DFT results

crystal, symmetry, case, method, remark, highest zone-center phonon [cm-1], experimental value
C26H28N4O2, No. 14, under 1 GPa, rVV10, without LO-TO splitting, 3144, -
HfMo5, Cmmm, -, HSE06, without LO-TO splitting, 281, -
CdIn6Eu2, No. 164, -, r2SCAN, without LO-TO splitting, 158, -
PbInScI6, No. 149, -, WC, without LO-TO splitting, 202, -
Na4Co7O16, P21, -, PBEsol, without LO-TO splitting, 703, -
CrNb3N3, No. 71, -, SevenNet-l3i5 (machine-learned potential), without LO-TO splitting, 501, -
tetrataenite (FeNi), -, -, MEAM (force field), without LO-TO splitting, 263, -
FeMg2H6, No. 225, sheared by +2.25% between the [110] and [001] axes, PBEsol, without LO-TO splitting, 1923, unstrained FeMg2H6 (Fm-3m): highest zone-centre phonon = 1873 cm⁻¹ (Raman and inelastic neutron scattering)